| compound | symmetry | case | lab value | functional | remark | calculated minimum vertical band gap [eV] |
|---|---|---|---|---|---|---|
| Au₆CdZrSe₆ | R3 | biaxial ε∥ = +0.75%, (0001) plane | - | GLLB-SC | - | 1.403 |
| Al₄Sb₃Bi | Pmm2 | - | - | DFT-LDA | - | 1.103 |
| beta-Ge₃N₄ | P6₃/m | biaxial ε∥ = -1.2%, (0001) plane | - | DFT (PBEsol) | - | 2.203 |
| bridgmanite (MgSiO₃) | - | +0.75% uniaxial strain parallel to [100] | unstrained MgSiO3 (enstatite, Pbca): band gap = 8.8 eV (300 K, normal-incidence specular reflectance) | HSE06@PBE | - | 7.826 |
| Ca₂BiTaO₆ | I4/m | P = 4 GPa | - | HSE06@PBE | - | 3.531 |
| In3AlSb4 | Pm | - | - | LAK | - | 0.268 |
| CsRbPb2I6 | P4/mmm | at 4.5 GPa | - | HSE06 hybrid DFT | - | 1.180 |
| TaVO₅ | Pmc2₁ | - | - | B3LYP | - | 3.374 |
| ordered Cd₀.₇₅Zn₀.₂₅Te | P4̄3m | - | - | r2SCAN meta-GGA | - | 1.286 |
| 3C-SiC | - | +3% (001) biaxial strain, out-of-plane dimension fixed | unstrained SiC (cubic, F-43m): smallest direct gap = 6.0 eV (300 K) | DFT (PBEsol) | - | 4.356 |
| InAl₂N₃ | Cmc2₁ | - | - | HSE06@PBE | - | 3.470 |
| Sc₅InN₆ | P2/m | -1% uniaxial strain parallel to [010] | - | r2SCAN meta-GGA | - | 0.878 |
| BiInS3 | R3c | - | BiInS3 (Pnma): band gap = 1.3 eV (film, 500 nm, optical absorption) | PBE0@PBE | - | 2.461 |
| ZrPtS₄ | P2/m | - | - | TASK | - | 1.223 |
| tetragonal BaTiO₃ | P4mm | keeping the PbTiO₃ lattice | unstrained BaTiO3 (tetragonal, P4mm): smallest direct gap = 3.05 eV (single crystal, 298 K, from k^2 extrapolation, optical absorption edge) | PBEsol+U | - | 2.712 |
| ordered W₀.₅Mo₀.₅S₂ | P6̄m2 | biaxial ε∥ = -1.5%, (0001) plane | unstrained W0.5Mo0.5S2 (alloy, P63/mmc): smallest direct gap = 1.92 eV (80 K, reflectance) | GFN1-xTB (tight binding) | doubtful: it relaxed to a cell whose proportions differ from the given one's by over 8% | 1.313 |
| CdHgSnSe₄ | I4̄ | - | - | DFT (PBEsol) | - | 0.304 |
| GeSiN₂O | Cc | biaxial ε∥ = +1.5%, (010) plane | - | DFT (PBEsol) | - | 3.564 |
| zinc-blende Si₀.₅Ge₀.₅ | - | - | - | GW (G0W0 from PBE) | - | 2.591 |
| wurtzite GaN | P6₃mc | +1% uniaxial strain parallel to [112̄0] | unstrained GaN (P63mc): band gap = 3.39 eV (bulk) | HSE06@PBE | - | 3.145 |
| Ga2AlAs3 | I-4m2 | - | - | DFT (PBEsol) | - | 0.826 |
| SiO2 | I4/mmm | - | SiO2 (P42/mnm): optical gap = 8.75 eV (single crystal, 290 K, optical absorption threshold) | HSE06@PBE | - | 7.099 |
| ordered Ga₀.₇₅Al₀.₂₅N | C2/m | - | Ga0.75Al0.25N (alloy, P63mc): band gap = 3.95 eV (film, 106 nm, 300 K, spectroscopic ellipsometry) | GLLB-SC | - | 3.078 |
| ordered ZrGe₀.₅Si₀.₅O₄ | R3m | P = 1.5 GPa | - | HSE06@PBE | - | 6.285 |
| CdCl₂ | Fm3̄m | - | CdCl2 (R-3m): band gap = 6.4 eV (single crystal, near-normal-incidence reflectance) | TPSS | - | 2.724 |
| ordered Rb₀.₅Li₀.₅NbO₃ | R32 | - | - | DFT (PBE) | - | 1.738 |
| Ba₃ZrTi₂O₉ | P4/mmm | - | - | HSE06 hybrid DFT | - | 3.401 |
| ordered GaAs₀.₂₅P₀.₇₅ | P4̄3m | -1.2% uniaxial strain parallel to [110] | - | HSE06@PBE | - | 1.862 |
| Sb₂Te₃ | - | free-standing 2D crystal, +4% in-plane uniaxial strain perpendicular to the shortest lattice vector, other dimensions fixed | - | HSE06@PBE | - | 1.147 |
| In₃BP₂As₂ | Pmm2 | - | - | r2SCAN meta-GGA | - | 0.297 |
| Li8HfO6 | R-3 | - | - | PW91 | - | 5.786 |
| ordered Sc₀.₅Al₀.₅N | P4/mmm | - | - | optB86b-vdW | - | 0.700 |